First-principles data

According to DD-r2SCANH with spin-orbit coupling, orthorhombic AuLiNa2O2 in Fmmm has a minimum direct energy gap less the fundamental gap with the dielectric-dependent hybrid DD-r²SCANH of 0.22 eV.

At the r2SCAN level, MnP2O6 in I-42m shows a theoretical band-gap energy of 4.2 eV.

At the r2SCAN level, LiBeBO3 in Cc shows an atomic volume of 8 Å^3/atom. Experiment gives LiBeBO3 (P-1) a volume of 8.54 Å³/atom (293 K, diffraction).

According to r2SCAN, rhombohedral Ag4PrGe in R3m (remark: 4f moments left out) has a net magnetization of 0.0 μB/atom.

At the r2SCAN with independent particles and HSE06's gap, where absorption reaches 1 per μm level, PbHfO3 in R3c (gap: HSE06, wavelength: 589, thickness: 500) shows an E(α = 1 μm⁻¹) of 4.08 eV.

At the PBE level, monoclinic ScLiI4 in C2 shows a net magnetization of 0.0 μB/atom.

According to r2SCAN, Ba5O(O2)3(OH)2 in P1 has a shear modulus G of 32 GPa and a Young's modulus (Y) of 83 GPa.

According to r2SCAN, tetragonal Cu2EuSi2 in I4/mmm has an atomic volume of 16 Å^3/atom.

At the HSEsol level, tetragonal PdHgCs2I6 in I4/mmm shows a heat of formation of -0.9 eV atom⁻¹.

At the r2SCAN level, cubic FeKRb2F6 in Fm-3m (bands: r2scan) shows a frontier d-band width W of 2.57 eV, a maximum hopping amplitude t_max of the frontier d bands of 0.018 eV and a spread of the on-site energies of the frontier d orbitals of 2.45 eV.

At the r2SCAN level, tetragonal BaK2SiO4 in I4/mcm shows an atomic volume of 17 Å^3/atom.

According to HSE06+D3, orthorhombic BOF in Cmc2_1 has a theoretical smallest valence-to-conduction band separation at the same k-point of 8.92 eV and a ρ of 2.00 g/cc.

According to r2SCAN+U, AgFeO2 in Pna21 has a ρ of 5.84 g/cc and a signed distance to the hull of all other phases (positive above) of 83 meV atom⁻¹. Experimentally, AgFeO2 (delafossite, R-3m) has a density of 6.39 g/cm³ (single crystal, Berman balance in toluene).

According to a fit to the RPA's screening (on r2SCAN's bands), KBaAs in P63/mmc has a screening parameter of 1.15 Å⁻¹.

According to rev-vdW-DF2, 3R-WS2 in R3m has a ρ of 7.62 g/cc and a signed distance to the hull of all other phases (positive above) of -892 meV atom⁻¹. In experiments on WS2 (R3m), the density is 7.73 g/cm³ (3R).

According to PBE, tetragonal Ir2FeMn in P4/mmm has an atomic volume of 13 Å^3/atom.